Formula & Symmetry & expt. & Functional & Result \\
\hline
Ca$_{4}$MgSr$_{5}$Te$_{10}$ & P$\bar{1}$ & - & r2SCAN & theoretical energy band gap 2.1 eV \\
AsCuKNaS$_{4}$ & I$\bar{4}$ & - & an optimally tuned hybrid (PBE-based, with a spin-orbit correction) & theoretical band gap indirectness (E$_{dir}$ − E$_{g}$) from the optimally tuned hybrid 0.12 eV \\
HfO$_{20}$Ta$_{6}$Te(112) surface & P$\bar{4}$m2 & - & r2SCAN & ionization energy 7.0 eV \\
RuBe3 & Pmma & - & r2SCAN & volume 9 Å^3/atom \\
Ta2CN & R3m & - & r2SCAN & heat of formation -0.9 eV atom⁻¹ \\
CaMg$_{2}$N$_{2}$ & P$\bar{3}$m1 & band gap 3.25 eV (powder, optical reflectance) & HSE06 & theoretical energy band gap 3.2 eV \\
GeH$_{2}$K$_{2}$(02$\bar{1}$) surface & P$\bar{1}$ & - & r2SCAN & vacuum work function 2.4 eV \\
ordered Mg$_{0.5}$Cd$_{0.5}$Sb & P2$_{1}$/c & - & r²SCAN+rVV10 & magnetic moment 0.0 μB per atom \\
AlFe$_{5}$Si$_{3}$V & R3m & - & r2SCAN & density 6.94 g/cm3; decomposition energy ΔE$_{d}$ (compound minus competing phases) 1 meV/atom; cohesive energy 4.90 eV atom⁻¹ \\
C$_{3}$NTh$_{4}$ & R$\bar{3}$m & - & r2SCAN & heat of formation -0.8 eV atom⁻¹ \\
Y4In2O9 & Cmc21 & - & HSE06 & magnetic moment 0.0 μB per atom \\
CaCl$_{2}$PtTe$_{2}$ & P$\bar{3}$m1 & - & r²SCAN+rVV10 & volume 28 Å^3/atom \\
NaZnInMoN4 & Pc & - & HSE06 & volume 14 Å^3/atom \\
InO$_{6}$Rh$_{2}$Y & Pmc2$_{1}$ & - & revTPSS & magnetic moment 0.0 μB per atom \\
Zr9N8 & I4/mmm & - & r2SCAN & heat of formation -1.8 eV atom⁻¹ \\
Cu$_{2}$F$_{3}$RbS$_{2}$Si & P$\bar{4}$ & - & HSE06 & magnetic moment 0.0 μB per atom \\